Computed values

FeCoPdNi (No. 47), uniaxially strained by +1.5% along [010] by GGA-PBEsol → volume 11.8 Å³ per atom
LiHg2Al2 (P4/nmm) by SevenNet-l3i5 (machine-learned potential) → volume 21.7 Å³ per atom
ordered In0.2Ga0.8N (No. 160), under biaxial strain of -1.5% in the (0001) plane by GGA-PBEsol → volume 12.1 Å³ per atom
RbLaS2 (No. 166), uniaxially strained by +0.8% along [0001] by GGA-PBEsol → volume 29.9 Å³ per atom [observed: unstrained RbLaS2 (R-3m): volume = 30.54 Å³/atom (293 K, diffraction)]
TiO2 (P3221), +0.8% biaxial strain in the (0001) plane by Buckingham (force field) → volume 21.5 Å³ per atom [observed: unstrained TiO2 (P42/mnm): volume = 10.41 Å³/atom (diffraction)]
lanthanum hexaboride (No. 221) by revTPSS → volume 10.1 Å³ per atom [observed: volume = 10.26 Å³/atom (diffraction)]
La5ScO9 (No. 146) by GGA-PBE → volume 16.2 Å³ per atom
ordered Sn0.25Si0.75 (No. 12) by r²SCAN → volume 23.3 Å³ per atom
ScMn2Sb2 (No. 164), under biaxial strain of -2.4% in the (0001) plane by MACE-MPA-0 (machine-learned potential) → volume 21.5 Å³ per atom
Na4MnTe2Cl2 (No. 139) by SevenNet-l3i5 (machine-learned potential) (remark: not the ground state) → volume 26.7 Å³ per atom
PdNi3Ge2Si2 (No. 6) by GGA-PBE → volume 13.8 Å³ per atom
spinel AlV2O4 (No. 227), starting from the Imma phase by r2SCAN+rVV10 (remark: not the ground state) → volume 10.1 Å³ per atom [observed: volume = 9.82 Å³/atom (diffraction)]
alpha-gallium sesquioxide, uniaxially strained by +1.5% along [1-100] by GGA-PBEsol → volume 9.8 Å³ per atom [observed: unstrained Ga2O3 (C2/m): volume = 10.44 Å³/atom (273 K, diffraction)]
ordered Cd0.8Hg0.2Se (No. 119), under biaxial strain of +2% in the (100) plane by CHGNet 0.3.0 (machine-learned potential) → volume 30.4 Å³ per atom
ZrSiN2O (No. 9) by SevenNet-0+D3(BJ) (machine-learned potential) → volume 15.7 Å³ per atom
hexagonal close-packed wolfram by GGA-PBE → volume 16.6 Å³ per atom [observed: W (Im-3m): volume = 15.85 Å³/atom (diffraction)]